{"formula": "ruthenium diboride (RuB2)", "sg": "Pmmn", "case": "(010) in-plane biaxial strain of +1%, no out-of-plane cell relaxation", "xc": "HSE06", "computed VBM–CBM gap [eV]": 0.00, "experimental value": "unstrained RuB2 (Pmmn): band gap = 0 eV (a metal, no gap)"}
{"formula": "La2O", "sg": "P63mc", "xc": "HSE06", "computed VBM–CBM gap [eV]": 0.00}
{"formula": "LaAg2HgSi", "sg": "I4mm", "xc": "HISS", "computed VBM–CBM gap [eV]": 0.00}
{"formula": "InBiO4", "sg": "P2/c", "xc": "HSE06", "computed VBM–CBM gap [eV]": 1.27}
{"formula": "ordered Mg0.5Cd0.5Se", "sg": "P-4m2", "case": "(100) biaxial strain, ε = +1.5%", "xc": "HISS", "computed VBM–CBM gap [eV]": 2.59}
{"formula": "vacancy-ordered double perovskite cesium hexaiodohafnate", "xc": "rSCAN", "computed VBM–CBM gap [eV]": 2.53}
{"formula": "Na2NiPd2Se4", "sg": "Fmmm", "xc": "r2SCAN", "computed VBM–CBM gap [eV]": 0.30}
{"formula": "CaLaRu2Sn2", "sg": "P4mm", "case": "(001) biaxial strain, ε = +3%", "xc": "PBEsol", "computed VBM–CBM gap [eV]": 0.00}
{"formula": "BGa3Al4N8", "sg": "P3m1", "xc": "PBEsol", "computed VBM–CBM gap [eV]": 2.98}
{"formula": "Au2Al2Se3S", "sg": "Pm", "xc": "HSE06+D3", "computed VBM–CBM gap [eV]": 2.45}
{"formula": "BaCaCuAg", "sg": "Amm2", "xc": "HSE06", "computed VBM–CBM gap [eV]": 0.00}
{"formula": "Pb3S2Cl2", "sg": "C2/m", "xc": "DD-r2SCANH", "computed VBM–CBM gap [eV]": 2.59}